NaBa4B3N6 (Im-3m): calculated and measured properties

Density. Calculations give 4.75 g/cm³ with DFT-PBEsol, 4.68 g/cm³ with r²SCAN+rVV10, 4.62 g/cm³ with DFT-r2SCAN and 4.55 g/cm³ with DFT-PBE. In the lab it is 4.61 g/cm³ (cubic, calculated from X-ray cell).

Volume. Calculations give 17.45 Å³/atom with r²SCAN+rVV10, 18.16 Å³/atom with LAK, 18.23 Å³/atom with PET-OMat-S (machine-learned potential), 17.15 Å³/atom with SG4, 18.01 Å³/atom with rVV10, 17.7 Å³/atom with DFT-r2SCAN, 17.19 Å³/atom with DFT-PBEsol, 17.94 Å³/atom with DFT-PBE and 16.82 Å³/atom with DFT (LDA). In the lab it is 17.72 Å³/atom (diffraction).

Lattice constant a. Calculations give 7.909 Å with DFT-r2SCAN. Measurements give 7.917 Å (X-ray diffraction).